Calculated properties

NiV2Se4 (No. 2) by DFT-PBEsol → volume per atom 16.4 Å^3/atom [observed: NiV2Se4 (C2/m): volume 17.41 Å³/atom (diffraction)]
Mn5Ge (Cmmm), (100) surface, 3.7 Å film by DFT-r2SCAN (remark: doubtful: it includes the strain energy of another functional's geometry) → surface energy per unit area 2.01 J m-2
LaFe2PN (No. 63) by DFT-PBEsol → DOS within ~0.4 eV of EF 0.784 states/eV per atom
Y2Zn6Ge3(10-10) slab (No. 189), film thickness 19.4 Å by DFT-HSE06 → work function φ 3.75 eV
Sc2Au3In(10-10) slab (No. 164), film thickness 8.2 Å by DFT-r2SCAN → DOS within ~0.2 eV of EF 0.542 states/eV per atom
Mo2VO6 (No. 136) by DFT-PBEsol (remark: doubtful) → C44 134.8 GPa, VRH Poisson's ratio 0.298, polycrystalline longitudinal sound velocity 8.592 km s⁻¹, vt (polycrystal) 4.609 km s⁻¹, elastic Debye temperature θD 701.3 K
NiAgCu2Al6(11-20) slab (No. 156), film thickness 4.1 Å by DFT-HSE06 → DOS within ~0.2 eV of EF 0.278 states/eV per atom
ZrMoZn4 (F-43m), neutral Zn-on-Zr antisite, 24-atom cell, from the pure elements by vdW-DF-cx (remark: doubtful: it includes the strain energy of another functional's geometry) → defect formation enthalpy ΔHf 2.86 eV
Sn7SiC4Ge4 (No. 8) by DFT-PBEsol → DOS within ~0.4 eV of EF 0.121 states/eV per atom, enthalpy of mixing ΔH_mix from the Pmc21 end members Si2CGe and Sn2CGe -2.864 meV per atom
Ni3AuIn8 (Ibam) by SG4 → calculated band gap Eg 0.00 eV
AuAg4In7 (No. 38), neutral antisite Au on the In sublattice (AuIn) (10-fold site), vs. pure elements, 24 atoms/cell by DFT-HSE06 (remark: doubtful: it includes the strain energy of another functional's geometry) → defect formation enthalpy ΔHf -0.01 eV
TaRu3Al2 (No. 123) by DFT-PBEsol → DOS within ~0.4 eV of EF 0.429 states/eV per atom
Mg2Zn3Ga4(110) slab (No. 69), film thickness 6.6 Å by DFT-r2SCAN → average distance from each atom to its closest neighbor 2.656 Å, min. internuclear distance 2.437 Å
Y5AuTe4(001) slab (No. 87), film thickness 12.1 Å by DFT-PBEsol (remark: doubtful) → DOS within ~0.2 eV of EF 0.611 states/eV per atom
GaAl4N5(100) slab (No. 82), film thickness 13.9 Å by HSEsol → calculated minimum direct energy gap 2.059 eV
Ca3Sn (No. 194), neutral antisite Ca on the Sn sublattice (CaSn), 24 atoms/cell by r2SCAN+SOC → DOS within ~0.4 eV of EF 0.643 states/eV per atom
ZrTa2C3(010) slab (No. 15), film thickness 9.6 Å by DFT-HSE06 → DOS within ~0.2 eV of EF 0.261 states/eV per atom
Pb6Se5Te(010) slab (No. 12), film thickness 19.6 Å by GAM (remark: doubtful: it includes the strain energy of another functional's geometry) → surface energy per unit area 0.24 J m-2
BaIn4Sb2 (No. 12), neutral Sb self-interstitial (Sb_i), vs. pure elements, 28 atoms/cell by DFT-HSE06 (remark: doubtful: it includes the strain energy of another functional's geometry) → defect formation enthalpy ΔHf 1.07 eV
TaWMo4P6 (P1), neutral P-on-Mo antisite (site 3 of 4), 36-atom cell by r2SCAN+D3(BJ) → DOS within ~0.4 eV of EF 0.406 states/eV per atom
Sc4SbTeSeS (P2/m) by PET-MAD-S 1.6 (machine-learned potential) → Hill-averaged shear modulus GH 44.17 GPa, E_VRH 110.5 GPa, maximum zone-centre vibrational frequency of the computational cell 314.4 1/cm, enthalpy of mixing ΔH_mix from the P2/m end members Sc4SbTeSe2 and Sc4SbTeS2 -8.670 meV per atom, VRH Poisson's ratio 0.251, polycrystalline longitudinal sound velocity 5.106 km s⁻¹
Ca2SnGeTe4 (P2/m), Pb substituting for Sn, 1 in 4 by r2SCAN+rVV10 → energy of substitution -0.47 eV
Cd2Sn2Se3Te (No. 99) by DFT-HSE06 → DOS within ~0.4 eV of EF 0.106 states/eV per atom
ZrTiN (C2/m), (010) surface, 6.3 Å film by DFT-HSE06 → work function φ 3.05 eV